EAM (force field) predicts that Pd3Fe (space group Pm-3m) (in the Ni3Fe lattice) has a longitudinal speed of sound in a polycrystal of 6.707 km/s, a transverse speed of sound in a polycrystal of 2.639 km/s and an elastic Debye temperature of 399.2 K.
MACE-MPA-0 (machine-learned potential) predicts that antiperovskite Sr3PbO has a longitudinal speed of sound in a polycrystal of 3.937 km/s, a transverse speed of sound in a polycrystal of 2.414 km/s and an elastic Debye temperature of 261.4 K.
rev-vdW-DF2 predicts that 4H-SiC (space group P63mc) (started as P63mc (form 1)) has a longitudinal speed of sound in a polycrystal of 12.08 km/s, a transverse speed of sound in a polycrystal of 7.662 km/s and an elastic Debye temperature of 1148 K. In experiments on it, the longitudinal speed of sound is 13.5 km/s (4H) and the Debye temperature is 1300 K (4H, 300 K). In experiments on SiC (phase not stated), the transverse speed of sound is 7640 m/s (ceramic, density 3.1 g/cm3, acoustic microscopy pulse echo).
PET-OMat-S+D3(BJ) (machine-learned potential) predicts that ZrPtGe (space group F-43m) has a longitudinal speed of sound in a polycrystal of 4.915 km/s, a transverse speed of sound in a polycrystal of 2.452 km/s and an elastic Debye temperature of 305.1 K.
MACE-MPA-0 (machine-learned potential) gives Mo3Pd (space group Pm-3m) (in the Mo3Ni lattice) a longitudinal speed of sound in a polycrystal of 6.265 km/s, a transverse speed of sound in a polycrystal of 2.583 km/s and an elastic Debye temperature of 357.4 K.
DFT (r2SCAN) gives cubic BTO (P = 4 GPa) a longitudinal speed of sound in a polycrystal of 7.689 km/s, a transverse speed of sound in a polycrystal of 4.514 km/s and an elastic Debye temperature of 642.3 K. Experimentally, BaTiO3 (P4mm) at ambient pressure has a longitudinal speed of sound of 5.47 km/s (thickness mode of piezoelectric plate) and a transverse speed of sound of 3.16 km/s (ceramic, poled, 90° cut to poling axis).
CHGNet 0.3.0 (machine-learned potential) predicts that ZnTe (space group F-43m) has a longitudinal speed of sound in a polycrystal of 3.604 km/s, a transverse speed of sound in a polycrystal of 1.090 km/s and an elastic Debye temperature of 119.4 K. In the lab, it shows a longitudinal speed of sound of 3.8 km/s (298 K) and a Debye temperature of 220 K (from elastic constants, from measured elastic constants).
PET-OMAD-S (machine-learned potential) predicts that L12 Pt3Pb has a longitudinal speed of sound in a polycrystal of 3.567 km/s, a transverse speed of sound in a polycrystal of 1.549 km/s and an elastic Debye temperature of 203.2 K.
PET-MAD-S 1.6 (machine-learned potential) predicts that Ti4C3N (space group Pm-3m) has a longitudinal speed of sound in a polycrystal of 9.990 km/s, a transverse speed of sound in a polycrystal of 6.041 km/s and an elastic Debye temperature of 921.2 K.
DFT-PBEsol gives CaFeO2 (space group P4/mmm) (in the CaCuO2 lattice) a longitudinal speed of sound in a polycrystal of 6.984 km/s, a transverse speed of sound in a polycrystal of 4.165 km/s and an elastic Debye temperature of 607.6 K.
SevenNet-0 (machine-learned potential) predicts that Ni (space group Fm-3m) has a longitudinal speed of sound in a polycrystal of 6.095 km/s, a transverse speed of sound in a polycrystal of 3.034 km/s and an elastic Debye temperature of 459.1 K. Measurements on it find a longitudinal speed of sound of 5630 m/s, or 5.63 km/s (from measured elastic properties), a transverse speed of sound of 3080 m/s (fcc) and a Debye temperature of 390 K (295 K).
PET-OMAD-S (machine-learned potential) gives Ta4C3N (space group Pm-3m) a longitudinal speed of sound in a polycrystal of 5.872 km/s, a transverse speed of sound in a polycrystal of 3.200 km/s and an elastic Debye temperature of 480.5 K.
PET-OMat-S (machine-learned potential) gives Si3As4 (space group P-43m) a longitudinal speed of sound in a polycrystal of 5.133 km/s, a transverse speed of sound in a polycrystal of 3.117 km/s and an elastic Debye temperature of 365.4 K.
PET-OMAD-S (machine-learned potential) predicts that rock-salt TiN (space group Fm-3m) has a longitudinal speed of sound in a polycrystal of 9.565 km/s, a transverse speed of sound in a polycrystal of 5.488 km/s and an elastic Debye temperature of 863.6 K. As measured, it has a longitudinal speed of sound of 9.4 km/s (Brillouin scattering), a transverse speed of sound of 5.72 km/s (Brillouin scattering) and a Debye temperature of 636 K (B1, calorimetric, computed per mole of metal atoms, not per mole of all atoms, low-temperature specific heat).
PET-MAD-S 1.6 (machine-learned potential) gives Cu3Au-type TaIr3 a longitudinal speed of sound in a polycrystal of 5.106 km/s, a transverse speed of sound in a polycrystal of 3.142 km/s and an elastic Debye temperature of 419.8 K.
MACE-MPA-0 (machine-learned potential) predicts that CaLaNi2O6 (space group Fm-3m) has a longitudinal speed of sound in a polycrystal of 6.268 km/s, a transverse speed of sound in a polycrystal of 3.486 km/s and an elastic Debye temperature of 514.8 K.